Compound & Space group & observed & Method & Remark & Formation enthalpy [eV per atom] \\
\hline
Ru2Cu & I4/mmm & - & MACE-MPA-0 (machine-learned potential) & - & 0.20 \\
FrCs$_{3}$At$_{4}$ & Im$\bar{3}$m & - & r2SCAN+D3(BJ)-ATM & - & -1.81 \\
ScWO$_{4}$ & Cmmm & - & mBEEF & doubtful: it includes the strain energy of another functional's geometry & -2.80 \\
YTaO$_{4}$ & C2/m & YTaO4 (M' monoclinic, P2/c): formation enthalpy = -2067 kJ/mol (powder, 298 K, oxide melt solution calorimetry with literature oxide enthalpies) & r2SCAN & - & -3.47 \\
Sn$_{2}$In$_{2}$STe$_{4}$ & P$\bar{3}$m1 & - & rVV10 & - & -0.31 \\
HfAu2 & I4/mmm & - & WC & - & -0.60 \\
GaAl$_{2}$As$_{2}$P & Cm & - & rev-vdW-DF2 & - & -0.48 \\
ScIrPtSn & I-4m2 & - & LDA & - & -0.83 \\
Cd$_{2}$Hg$_{3}$STe$_{4}$ & Cm & - & r2SCAN+D3(BJ)-ATM & - & -0.33 \\
Mg$_{3}$Pd$_{2}$AuGa$_{3}$ & P$\bar{6}$2m & - & PBEsol & - & -0.53 \\
Ag6SbAsO8 & P23 & - & mBEEF & - & -0.76 \\
CdBeSSe & P3m1 & - & r2SCAN+D3(BJ) & - & -0.83 \\